First-principles data

According to BEEF-vdW, the (110) face of FeRhAl<sub>2</sub> in P4/mmm, #123 (8.2 Å thick film) (remark: doubtful: it includes the strain energy of another functional's geometry) has an E<sub>surf</sub> of 2.21 J m-2. According to PBEsol, a neutral Ge-on-Rh antisite (Ge<sub>Rh</sub>) in Rh<sub>2</sub>NiGe in Fm-3m, #225 (supercell size: 32 atoms) has a density of states N(E) averaged over approximately E<sub>F</sub> ± 0.4 eV of 1.073 states/eV per atom, a spin polarization ratio near the Fermi energy of -18.39 %, a net μ<sub>spin</sub> per cell of 4.177 μB and a maximum site-projected spin moment of 0.316 μB. According to MACE-MPA-0 (machine-learned potential), Sb substituting for Sn (next to 4 Si) in Si2GeSn in P1 (1 in 8) has an energy of substitution of -0.03 eV. At the r2SCANh level, a neutral N vacancy (V<sub>N</sub>) (site 1 of 3) in Sr<sub>2</sub>LaNbN<sub>4</sub> in Pmn2<sub>1</sub>, #31 (supercell size: 32 atoms) shows a theoretical widest band gap in the vicinity of the Fermi level of 0.953 eV, a theoretical E<sub>LUMO</sub> − E<sub>HOMO</sub> of 0.600 eV and a net μ<sub>spin</sub> per cell of 1 μB. According to LDA, a sheet of SrI2 in R-3m (3 layers) has an ionization energy of 6.69 eV. According to r2SCAN, HfZrCSb in P-3m1, #164 has a unit cell dimension a of 3.440 Å and a unit cell dimension c of 13.80 Å. At the r2SCAN+rVV10 level, a sheet of tetragonal antiperovskite Li<sub>2</sub>HOCl (1L) (remark: doubtful) shows an E<sub>vac</sub> − E<sub>CBM</sub> of 4.56 eV. At the MS-PBEl level, ZrAu in P4/nmm shows a density of states N(E) averaged over approximately E<sub>F</sub> ± 0.2 eV of 0.526 states/eV per atom and a ⟨v<sub>F</sub>⟩ of 4.979 10⁵ m/s. At the r2SCAN level, La3CoGa3Ge2 in P-62m shows a unit cell dimension a of 7.286 Å, a unit cell dimension c of 4.331 Å, a crystallographic density D<sub>x</sub> of 6.924 g/cm^3, an average nearest-neighbor distance of 2.805 Å and a minimum nearest-neighbour distance of 2.680 Å. At the r2SCAN level, the (010) face of PtAg<sub>3</sub> in C2/m, #12 (5.7 Å thick film) shows an E<sub>surf</sub> of 1.29 J m-2. At the r2SCAN level, Se incorporated on the As sublattice (Se<sub>As</sub>) (site 2 of 4) in BaIn<sub>2</sub>As<sub>2</sub> in P2/m, #10 (site fraction 1/16) shows a unit cell dimension a of 10.35 Å, a cell length b of 4.381 Å, a unit cell dimension c of 13.43 Å, an average distance from the dopant site to its 3 nearest neighbors of 2.837 Å and a change in cell volume per atom of 0.750 %. According to r2SCAN, vanadium monosulfide in Pnma, #62 has a V/N of 13.5 Å³/atom. In experiments on VS (Pnma), the volume is 14.11 Å³/atom (diffraction). According to PBEsol, the (11-20) face of SrZnBiH in P3m1, #156 (9.0 Å thick film) has a theoretical VBM–CBM gap of 1.29 eV. According to HSE06, a neutral Se-on-Te antisite (Se<sub>Te</sub>) (site 3 of 5) in CdZn<sub>5</sub>SeTe<sub>5</sub> in P3m1, #156 (vs. pure elements, 36 atoms/cell) (remark: doubtful: it includes the strain energy of another functional's geometry) has an E<sub>form</sub> of -0.42 eV. According to HSE06, sodium azide in R-3m, #166 has a theoretical VBM–CBM gap of 5.48 eV. At the r2SCAN level, Pd<sub>4</sub>SnPb in Pmn2<sub>1</sub>, #31 (remark: doubtful: it includes the strain energy of another functional's geometry) shows a formation energy of -0.38 eV per atom.